Computed values

At the WC level, CuPt-ordered InSb$_{0.5}$As$_{0.5}$ shows a formation energy of -0.1 eV/atom.
According to r2SCAN+D4, rhombohedral Sb2Se3 [R-3m] (remark: doubtful: it includes the strain energy of another functional's geometry) has a formation energy of -0.3 eV/atom. Measurements on Sb2Se3 (Pnma) find a formation enthalpy of -127.9 kJ/mol (powder, 298.15 K, direct-synthesis block calorimetry).
According to MACE-MPA-0 (machine-learned potential), the gold indium selenide AuInSe$_2$ [R3m] (remark: doubtful: it includes the strain energy of another functional's geometry) has a formation energy of -0.3 eV/atom.
According to LDA, corundum-type In2O3 [R-3c] (remark: doubtful: it includes the strain energy of another functional's geometry) has a formation energy of -1.9 eV/atom. Experimentally, it has a formation enthalpy of -925.92 kJ/mol (α, 298 K).
According to PET-OMAD-S (machine-learned potential), TlBiS2 [R-3m] has a formation energy of -0.4 eV/atom.
At the PBE level, CsRb3Cl2Br2 [I4/mmm] shows a formation energy of -1.9 eV/atom.
According to PBE+D3(BJ), a sheet of WMoS2Se2 [Cm] (1 layer) has a formation energy of -0.7 eV/atom.
At the r2SCAN+D4 level, B$_{12}$AsP [R3m] shows a formation energy of -0.3 eV/atom.
At the LDA level, the vanadium bismuth antimonide V$_6$Bi$_3$Sb [R3m] shows a formation energy of 0.1 eV/atom.
At the r2SCAN+SOC level, ThPt$_3$ intermetallic [P6$_3$/mmc] shows a formation energy of -1.1 eV/atom.
According to PET-MAD-S 1.6 (machine-learned potential), the indium gallium sulfide InGaS$_3$ [R3c] has a formation energy of -0.7 eV/atom.
According to PBEsol, Co2Ni3Cu [Cm] (remark: doubtful: it includes the strain energy of another functional's geometry) has a formation energy of 0.1 eV/atom.